DFT results

GGA-PBEsol run on TaNb2BiO10 in P-4 finished: density = 6.289 g/cm³, mean distance to the nearest neighbour = 1.888 Å, lattice constant a = 6.997 Å, lattice constant c = 3.968 Å, mean distance from the Bi site to its 4 nearest neighbours = 1.998 Å
PET-OMat-S (machine-learned potential) run on fluorite hafnium(IV) oxide finished: volume = 11 Å³/atom; vs expt.: volume = 11.15 Å³/atom (diffraction)
CHGNet 0.3.0 (machine-learned potential) run on rhombohedral Ag2NbO6Ta in R3, under biaxial strain of +2.4% in the (11-20) plane finished: volume = 13 Å³/atom
PET-MAD-S 1.6 (machine-learned potential) run on Ta2O5 in Pmmn, -1% biaxial strain in the (100) plane finished: energy relative to the unstrained cell = 3.415 meV/atom, mean in-plane stress, positive in tension = -4.089 GPa
PET-MAD-S 1.6 (machine-learned potential) run on TiSiO4 in Cmmm, +3% biaxial strain in the (001) plane, other dimensions held finished: lowest optical phonon at the zone centre (negative if imaginary) = -41.29 cm⁻¹
r²SCAN run on orthorhombic BaN8Si6 in Imm2, under biaxial strain of +1% in the (100) plane finished: hole mass (harmonic mean over directions) = 1.608 m_e, energy relative to the unstrained cell = 2.645 meV/atom, mean in-plane stress, positive in tension = 3.786 GPa
HSE06@PBE run on rhombohedral ordered In0.5Al1.5O3 in R3, (0001) biaxial strain, ε_∥ = +2.4%, ε_⊥ = 0 finished: computed smallest direct gap = 5.050 eV
GGA-PBEsol run on Ba3Hf3Al2 in P-4m2, at 6 GPa finished: volume = 25 Å³/atom
GGA-PBE run on Bi2Se2Te, 2D form, biaxial in-plane strain ε = -1.5% finished: mean distance to the nearest neighbour = 2.955 Å, height between the outermost atoms = 7.426 Å, shortest distance from Te to its first shell of neighbours = 3.254 Å, longest distance from Te to its first shell of neighbours = 3.254 Å
vdW-DF-C09 run on SSeZr, 2D form, biaxial in-plane strain ε = +1.6% finished: hole mass (harmonic mean over directions) = 0.203 m_e, energy relative to the unstrained cell = 5.731 meV/atom, mean in-plane stress, positive in tension = 1.409 N/m
GGA-PBE run on Sb in Im-3m finished: density of states within about 0.2 eV of the Fermi level = 0.638 states/eV per atom, mean Fermi velocity = 13.94 10⁵ m/s
MACE-MPA-0+D3(BJ) (machine-learned potential) run on HfZrS3Se in P3m1, +3.6% biaxial strain in the (0001) plane finished: volume = 24 Å³/atom
MACE-MPA-0 (machine-learned potential) run on trigonal CMoN2Ti2 in P-3m1 finished: lowest optical phonon at the zone centre (negative if imaginary) = -179.9 cm⁻¹
revPBE run on cubic GeHfO4 in F-43m finished: formation energy = -2.3 eV/atom
PET-OMAD-S (machine-learned potential) run on K3NbO8 in I-42m finished: volume = 15 Å³/atom
PET-OMat-S (machine-learned potential) run on cubic AlO6ScY2 in Fm-3m (remark: without LO-TO splitting) finished: highest zone-center phonon frequency = 858 cm-1